DFT results

Ca3Ag3P2As in No. 174 by PET-OMat-S (machine-learned potential) (remark: without LO-TO splitting) → top optical phonon 241 cm-1
LiTl3Ga3Bi in P4mm, +3.6% shear strain between [110] and [001] by GGA-PBEsol → density of states within about 0.2 eV of the Fermi level 0.270 states/eV per atom, energy relative to the unstrained cell 1.237 meV/atom, shear stress 0.495 GPa
ordered Hf0.5Ti0.5C in No. 166, -2.25% biaxial strain in the (0001) plane by vdW-DF-cx → density of states within about 0.2 eV of the Fermi level 0.147 states/eV per atom
TiNbSi4 in No. 51, -4.5% biaxial strain in the (001) plane by r²SCAN → lattice constant a 3.413 Å, lattice constant b 3.373 Å, lattice constant c 14.38 Å, density 5.079 g/cm³, mean distance to the nearest neighbour 2.420 Å, shortest distance from Si to its first shell of neighbours 2.327 Å
NaSbO3 in No. 63 by r²SCAN → volume 11 Å³/atom; vs measured: NaSbO3 (R-3): volume 12.92 Å³/atom (diffraction)
MgCdSe2 in R3m by SCAN → theoretical band gap 1.7 eV
Ba2ZrTiO6 in No. 38 by rSCAN → theoretical smallest direct gap 2.682 eV
Hf2TiVO8 in No. 6, +0.75% biaxial strain in the (010) plane by PET-OMat-S (machine-learned potential) → volume 19 Å³/atom
InCuO in No. 28 by r²SCAN (remark: doubtful: it includes the strain energy of another functional's geometry) → energy of formation -0.5 eV/atom
Ni5CuSn6 in No. 164 by PET-OMat-S (machine-learned potential) (remark: without LO-TO splitting) → top optical phonon 250 cm-1
NiCu3 in No. 12, +2.25% biaxial strain in the (001) plane by MACE-MPA-0 (machine-learned potential) → energy relative to the unstrained cell 5.807 meV/atom, mean in-plane stress, positive in tension 3.483 GPa
AuCu2Sn in Amm2 by r²SCAN+rVV10 → density of states within about 0.2 eV of the Fermi level 0.271 states/eV per atom